r2SCAN+rVV10 run on ZrI3 in Pmmn finished: volume = 38 Å³ per atom [measured: ZrI3 (P63/mcm): volume = 37.78 Å³/atom (diffraction)]
r2SCAN run on TiNb2GaC2 in P63/mmc finished: volume = 13 Å³ per atom
HSE06 run on Tl2Ba3O5Br2 in I4/mmm finished: volume = 21 Å³ per atom
r2SCAN+rVV10 run on CdHfN2 in P3m1 finished: volume = 14 Å³ per atom
r2SCAN+rVV10 run on Li2MnO2 in Immm finished: volume = 10 Å³ per atom [measured: Li2MnO2 (P-3m1): volume = 9.38 Å³/atom (diffraction)]
r2SCAN+D4 run on Bi4Al3I13 in Pm finished: volume = 45 Å³ per atom
r2SCAN run on AgCd2GaS4 in Pmn21 finished: volume = 23 Å³ per atom [measured: volume = 23.30 Å³/atom (293 K, diffraction)]
r2SCAN+rVV10 run on TlPaSe3 in Pm-3m finished: volume = 32 Å³ per atom